crystal & symmetry & system & method & remark & result & measured \\
\hline
Cu2GeTe3 & Imm2 & +2% biaxial strain in the (010) plane, other dimensions held & LDA & - & computed energy band gap 0.00 eV & - \\
LiBiF$_4$ & I4$_1$/amd, #141 & - & SevenNet-l3i5 (machine-learned potential) & - & lowest zone-center optical phonon frequency (negative if imaginary) -131.3 cm-1 & - \\
V2MoRh & Fm-3m & - & HSE06 & - & Hill-averaged Poisson ratio 0.312; longitudinal wave velocity of the polycrystalline aggregate 6.661 km/s; aggregate shear-wave velocity V$_S$ 3.482 km/s; θ$_D$ from elastic constants 485.7 K & - \\
FeIr$_2$Rh & I$\bar{4}$m2, #119 & under an applied pressure of 4 GPa & r2SCAN & without LO-TO splitting & maximum zone-center phonon frequency (no LO-TO splitting) 221 cm-1 & - \\
ZnAt$_2$ & P4$_2$/nmc, #137 & - & RS-DDH & - & computed minimum direct band gap 2.653 eV & - \\
Na$_3$Ag$_2$AuF$_6$ & C2/m, #12 & - & r2SCAN+D3(BJ)-ATM & - & volume per atom 14.6 Å3/atom & - \\
CsRbK$_2$Cd$_4$As$_4$ & C2/m, #12 & - & r2SCAN & - & modulus of rigidity (Hill average) 18.84 GPa; Young's modulus (Voigt–Reuss–Hill average) 46.48 GPa; maximum zone-centre vibrational frequency of the computational cell 202.4 cm-1; ΔE$_{mix}$ vs. P$\bar{3}$m1 RbKCd$_2$As$_2$ and P$\bar{3}$m1 CsKCd$_2$As$_2$ 2.979 meV atom⁻¹; Hill-averaged Poisson ratio 0.233; longitudinal wave velocity of the polycrystalline aggregate 3.450 km/s & - \\
CdHg3SSe3 & Pm & - & PBEsol & - & volume per atom 27.8 Å3/atom & - \\
BaAgZn$_2$Ga & Imm2, #44 & under an applied pressure of 2 GPa & r2SCAN+SOC & - & density of states within about 0.2 eV of the Fermi energy 0.417 states/eV per atom & - \\
BeCd3S2Te2 & Cm & - & vdW-DF3-opt1 & - & heat of formation -0.54 eV atom⁻¹ & - \\
Si$_3$Ge$_2$Sn & I$\bar{4}$m2, #119 & under an applied pressure of 1 GPa & r2SCAN & - & volume per atom 22.8 Å3/atom & - \\
Cu$_2$CdSiSeTe$_3$ & Cm, #8 & - & r2SCAN+SOC & - & volume per atom 26.5 Å3/atom & - \\
VPd2Ag & I4/mmm & on the lattice of VPd2Cu & PBEsol & - & magnetic moment per atom 0.00 μ_B/atom & - \\
MgHg$_4$STe$_4$ & I$\bar{4}$m2, #119 & (001)-plane biaxial strain: +1.5% & r2SCAN & without LO-TO splitting & maximum zone-center phonon frequency (no LO-TO splitting) 262 cm-1 & - \\
LiCuS & P6$_3$/mmc, #194 & - & vdW-DF-cx & - & computed minimum direct band gap 1.139 eV & - \\
zinc telluride & P6$_4$22, #181 & +0.75% uniaxial strain parallel to [0001] & LDA & without LO-TO splitting & maximum zone-center phonon frequency (no LO-TO splitting) 205 cm-1 & unstrained ZnTe (zinc blende, F-43m): highest zone-centre phonon 177 cm⁻¹ (single crystal, 300 K, off-resonance Raman) \\
alpha-NaFeO2-type SrHfN$_2$ & R$\bar{3}$m, #166 & (0001)-plane biaxial strain: -2% & HSE06 & - & computed energy band gap 0.80 eV & - \\
C15 NbCr2 & Fd-3m & +1.5% biaxial strain in the (001) plane & BEEF-vdW & - & density of states within about 0.2 eV of the Fermi energy 1.172 states/eV per atom; strain energy per atom 4.011 meV atom⁻¹; average in-plane stress (σ$_{xx}$ + σ$_{yy}$)/2 (tensile > 0) 3.058 GPa & - \\
BaRhAu$_2$ & R$\bar{3}$m, #166 & in the unit cell of BaRhCu$_2$ & HSE03+SOC & - & density of states within about 0.2 eV of the Fermi energy 0.541 states/eV per atom; ⟨v$_F$⟩ 4.746 10⁵ m/s & - \\
ScAgCuGa & F$\bar{4}$3m, #216 & - & r2SCAN & without LO-TO splitting & maximum zone-center phonon frequency (no LO-TO splitting) 235 cm-1 & - \\
KCu$_2$SbSe$_4$ & I$\bar{4}$2m, #121 & - & HISS & doubtful: it relaxed to a cell whose proportions differ from the given one's by over 8% & lowest zone-center optical phonon frequency (negative if imaginary) 31.64 cm-1 & - \\
Sn3PbGe2Si2 & C2 & - & HSE06 & doubtful: it includes the strain energy of another functional's geometry & ΔE$_{mix}$ vs. I212121 Sn$_2$GeSi and I212121 Pb$_2$GeSi 1.615 meV atom⁻¹ & - \\
ordered Sc$_{0.5}$Al$_{0.5}$N & P$\bar{4}$m2, #115 & (001)-plane biaxial strain: +2% & PET-OMat-S+D3(BJ) (machine-learned potential) & - & volume per atom 12.5 Å3/atom & - \\
Ta$_2$VC$_3$ & P$\bar{3}$m1, #164 & - & PET-OMAD-S (machine-learned potential) & - & volume per atom 10.2 Å3/atom & - \\
GdTeF & P4/nmm, #129 & - & SevenNet-l3i5+D3(BJ) (machine-learned potential) & - & modulus of rigidity (Hill average) 31.71 GPa; Young's modulus (Voigt–Reuss–Hill average) 84.34 GPa; elastic stiffness coefficient c$_{11}$ 124.9 GPa; elastic stiffness coefficient c$_{12}$ 78.56 GPa; elastic stiffness coefficient c$_{13}$ 66.87 GPa; elastic stiffness coefficient c$_{33}$ 89.25 GPa & - \\
TiNbCuAl$_3$ & R3m, #160 & - & vdW-DF-cx & doubtful: it includes the strain energy of another functional's geometry & ΔE$_{mix}$ vs. R$\bar{3}$m Nb$_2$CuAl$_3$ and R$\bar{3}$m Ti$_2$CuAl$_3$ 4.475 meV atom⁻¹ & - \\
InAl$_4$P$_2$Sb$_3$ & R3m, #160 & - & PBEsol & - & bulk modulus K 58 GPa & - \\
Zn$_3$CaSeTeS$_2$ & Pmm2, no. 25 & - & HLE16 & - & computed energy band gap 2.39 eV & - \\
Sr$_2$CdPSb & Cmc2$_1$, #36 & - & r2SCAN & without LO-TO splitting & maximum zone-center phonon frequency (no LO-TO splitting) 234 cm-1 & - \\
Hf$_2$SiO & P6$_3$/mmc, #194 & - & PET-OMat-S (machine-learned potential) & without LO-TO splitting & maximum zone-center phonon frequency (no LO-TO splitting) 415 cm-1 & - \\
MgPd$_3$Au$_2$ & P$\bar{3}$m1, #164 & - & PET-OMat-S (machine-learned potential) & - & heat of formation -0.39 eV atom⁻¹ & - \\
ZrFeRhGa & F$\bar{4}$3m, #216 & under an applied pressure of 12 GPa & r2SCAN & without LO-TO splitting & maximum zone-center phonon frequency (no LO-TO splitting) 257 cm-1 & - \\